CsIO2F2 (Pca21): calculated and measured properties

Band gap. Experiment gives 4.5 eV (powder). Calculations give 5.71 eV with HSEsol and 4.09 eV with r2SCAN+rVV10.